DFT results

- γ-Si3N4 (Fd-3m): PBEsol computed band gap 3.28 eV; vs experiment: band gap = 5.05 eV
- Ga2Sc4N (I4/mmm): HSE06 computed band gap 0.00 eV
- Ge2SiC (Pmm2), (001) in-plane biaxial strain of +1.5%: WC computed band gap 0.00 eV
- GaAlK2Te4 (I-42m): BEEF-vdW computed band gap 1.14 eV